DFT results

GFN1-xTB (tight binding) gives hexagonal WS$_2$ (P6$_3$/mmc) (+2% biaxial strain parallel to (0001), zero out-of-plane strain) (remark: without LO-TO splitting) a highest Γ-point phonon frequency of 437 cm^-1. Measurements on WS2 (P63/mmc) find a highest zone-centre phonon of 438 cm⁻¹ (at 300 K, by infrared reflectance, on a pressed pellet).

GFN1-xTB (tight binding) gives trigonal B$_2$NP (P3m1) (remark: without LO-TO splitting) a highest Γ-point phonon frequency of 938 cm^-1.

DFT (PBEsol) gives Al2ScN3 (P3m1) (+4.5% uniaxial strain along [1-100]) (remark: without LO-TO splitting) a highest Γ-point phonon frequency of 784 cm^-1.

PET-MAD-S 1.6 (machine-learned potential) predicts that orthorhombic In$_3$GaSb$_2$As$_2$ (Pmm2) (remark: without LO-TO splitting) has a highest Γ-point phonon frequency of 230 cm^-1.

DFT-LDA gives cubic RbBr (Pm$\bar{3}$m) (-2% (001) biaxial strain) (remark: without LO-TO splitting) a highest Γ-point phonon frequency of 97 cm^-1. Measurements on RbBr (Fm-3m) find a highest zone-centre phonon of 88 cm⁻¹ (film, far-infrared transmission).

PET-OMat-S (machine-learned potential) predicts that hexagonal SnC (P6$_3$mc) (remark: without LO-TO splitting) has a highest Γ-point phonon frequency of 639 cm^-1.

DFT (PBEsol) gives rhombohedral ScTaC$_2$ (R$\bar{3}$m) (remark: without LO-TO splitting) a highest Γ-point phonon frequency of 715 cm^-1.

DFT (PBEsol) predicts that monoclinic Pb$_3$Sb (Pm) (remark: without LO-TO splitting) has a highest Γ-point phonon frequency of 77 cm^-1.

PBE+D3(BJ) gives trigonal Se (P3$_1$21) (+4.5% biaxial strain parallel to (0001), zero out-of-plane strain) (remark: without LO-TO splitting) a highest Γ-point phonon frequency of 207 cm^-1. Experimentally, unstrained Se (trigonal, P3121) has a highest zone-centre phonon of 29.5 meV (A1 mode, Raman).

PBE+D3(BJ) predicts that orthorhombic Sb$_2$Se$_3$ (Pnma) (remark: without LO-TO splitting) has a highest Γ-point phonon frequency of 215 cm^-1. As measured, it has a highest zone-centre phonon of 213 cm⁻¹ (at 300 K, by Raman spectroscopy, on a single crystal).

PET-OMat-S (machine-learned potential) predicts that hexagonal Rb$_5$CuSe$_3$ (P$\bar{6}$2m) (+3% biaxial strain parallel to (11$\bar{2}$0), zero out-of-plane strain) (remark: without LO-TO splitting) has a highest Γ-point phonon frequency of 152 cm^-1.

r2SCAN+rVV10 predicts that rock-salt ScAs (Fm-3m) (remark: without LO-TO splitting) has a highest Γ-point phonon frequency of 238 cm^-1.

DFT-LDA predicts that an ultrathin sheet of ZrS$_2$ (uniaxial strain of +0.75% parallel to the shortest primitive vector) (remark: without LO-TO splitting) has a highest Γ-point phonon frequency of 348 cm^-1.

PBE+D3(BJ) predicts that TiS2 (P-3m1) (-2.4% uniaxial strain along [1-100]) (remark: without LO-TO splitting) has a highest Γ-point phonon frequency of 389 cm^-1.

r2SCAN+SOC gives half-Heusler YPtSb (+2% biaxial strain parallel to (001), zero out-of-plane strain) (remark: without LO-TO splitting) a highest Γ-point phonon frequency of 176 cm^-1.

PET-MAD-S 1.6 (machine-learned potential) predicts that hexagonal TaP (P$\bar{6}$m2) (remark: without LO-TO splitting) has a highest Γ-point phonon frequency of 357 cm^-1. Experiment gives TaP (non-centrosymmetric body-centred tetragonal (NbAs type), I41md) a highest zone-centre phonon of 410.9 cm⁻¹ (single crystal, 300 K, polarized micro-Raman).

GFN1-xTB (tight binding) predicts that rhombohedral Pb$_2$SeTe (R$\bar{3}$m) (remark: without LO-TO splitting) has a highest Γ-point phonon frequency of 168 cm^-1.

PET-MAD-S 1.6 (machine-learned potential) gives tetragonal SnSiGe$_2$ (P$\bar{4}$m2) ([001] axis strained uniaxially by +2.4%) (remark: without LO-TO splitting) a highest Γ-point phonon frequency of 376 cm^-1.

PET-OMat-S (machine-learned potential) gives orthorhombic GeSiO$_4$ (Cmmm) (+2% biaxial strain parallel to (001), zero out-of-plane strain) (remark: without LO-TO splitting) a highest Γ-point phonon frequency of 794 cm^-1.

EAM (force field) gives Heusler ZrCu$_2$Al (Fm$\bar{3}$m) (remark: without LO-TO splitting) a highest Γ-point phonon frequency of 232 cm^-1.

PET-MAD-S 1.6+D3(BJ) (machine-learned potential) gives Hg6SeSTe4 (C222) (remark: without LO-TO splitting) a highest Γ-point phonon frequency of 226 cm^-1.

PET-OMat-S (machine-learned potential) predicts that AgMgN (P63/mmc) (remark: without LO-TO splitting) has a highest Γ-point phonon frequency of 581 cm^-1.

AM05 gives Ga2AsBi (P-4m2) (-2.25% biaxial strain in the (110) plane, other dimensions held) (remark: without LO-TO splitting) a highest Γ-point phonon frequency of 241 cm^-1.

MACE-MPA-0 (machine-learned potential) predicts that orthorhombic SnSiO$_4$ (Cmmm) (-4.5% (100) biaxial strain) (remark: without LO-TO splitting) has a highest Γ-point phonon frequency of 947 cm^-1.